Computed values

crystal, space group, case, theory, result, measured
monoclinic Ge2STe, "Cm, #8", "neutral Ge-site vacancy (VGe) (site 2 of 2), under -2% of biaxial strain in the (100) plane ({0001} on the underlying hexagonal axes), 36-atom cell", PBEsol, calculated widest gap near the Fermi level 0.270 eV; calculated gap between filled and empty levels 0.000 eV, -
trigonal AlSc2N3, "P-3m1, #164", -, r2SCAN, calculated widest gap near the Fermi level 0.802 eV; calculated gap between filled and empty levels 0.802 eV, -
4H-SiC, -, "B substitutional on Si (BSi) (site 2 of 2), 1 in 16", revTPSS, calculated widest gap near the Fermi level 1.824 eV; calculated gap between filled and empty levels 0.000 eV, "undoped SiC (4H, P63mc): band gap 3.26 eV (300 K)"
trigonal Ga4TeSe2S, "P3m1, #156", -, PBE+D3, calculated widest gap near the Fermi level 0.541 eV; calculated gap between filled and empty levels 0.541 eV, -
monoclinic Mo4Se5S3, "Cm, #8", "Ta substitutional on Mo (TaMo) (site 2 of 4), 1 in 8", r2SCAN+rVV10, calculated widest gap near the Fermi level 0.476 eV; calculated gap between filled and empty levels 0.000 eV, -
thortveitite (Sc2Si2O7), C2/m, "Mg substituting for Sc, 25% Mg", HSEsol, calculated widest gap near the Fermi level 5.677 eV; calculated gap between filled and empty levels 0.000 eV; net spin moment of the cell 1 μB; largest spin moment on one atom 0.212 μB, -
hexagonal Sn3Zn2O8, "P63mc, #186", -, HSE06@PBE, calculated widest gap near the Fermi level 3.228 eV; calculated gap between filled and empty levels 3.228 eV, -
tetragonal TiZrBa2O6, "P4mm, #99", "Cl substitutional on O (ClO) (next to 2 Zr), 1 in 24", r2SCAN, calculated widest gap near the Fermi level 2.896 eV; calculated gap between filled and empty levels 0.000 eV, "undoped TiZrBa2O6 (alloy, Pm-3m): band gap 3.3 eV (diffuse reflectance)"